Crystal  Space group  Case  lab value  Theory  Remark  Average volume per atom [A^3/atom]
wurtzite SiGe  P63mc  -1.5% uniaxial strain along [11-20]  -  GFN1-xTB (tight binding)  -  23.0
CuGaF4  R-3m  -  -  DFT (PBE)  -  11.4
magnesium mercury zinc sulfide Mg2Hg3Zn3S8  P3m1  -2% biaxial strain in the (0001) plane  -  DFT (PBE)  -  22.8
lead zinc telluride PbZnTe2  R-3m  -  -  DFT (PBEsol)  -  27.6
rutile HfO2  -  -  HfO2 (P21/c): volume = 11.53 Å³/atom (diffraction)  PET-OMat-S (machine-learned potential)  -  12.7
MgCdAs2O7  C2  -  -  MACE-MPA-0 (machine-learned potential)  -  13.5
Cd8SSeTe6  Pmm2  -  -  Stillinger-Weber (force field)  -  31.9
Co  Fm-3m  -0.5% uniaxial strain along [110]  unstrained Co (Fm-3m): volume = 11.13 Å³/atom (291 K, diffraction)  EAM (force field)  -  11.3
Ru6Ge2Si  P-6  -  -  DFT (PBEsol)  -  13.8
MnFePdNi5 intermetallic  P4/mmm  +0.8% biaxial strain in the (100) plane  -  MACE-MPA-0 (machine-learned potential)  -  12.1
Na3Hg intermetallic  Fm-3m  -  -  PET-OMat-S (machine-learned potential)  -  29.6
silver copper chromium fluoride Ag6CuCrF12  R-3  -  -  PBE+U  -  15.6
NbW2Al6 intermetallic  C222  -  -  PET-MAD-S 1.6 (machine-learned potential)  -  15.6
titanium cobalt palladium germanide Ti3CoPd2Ge3  Amm2  -1% uniaxial strain along [001]  -  r2SCAN meta-GGA  -  14.8
Rb2TeF6  Fm-3m  -  -  DFT (PBEsol)  -  18.8
Co2CuAl3  C2/m  -  -  EAM (force field)  doubtful: it relaxed to a cell whose proportions differ from the given one's by over 8%  13.9